HoRu3B2 (P6/mmm): theory against experiment

Volume: calculated: r²SCAN 12.97 Å³/atom; PBE 13.17 Å³/atom | lab: 13.01 Å³/atom (diffraction)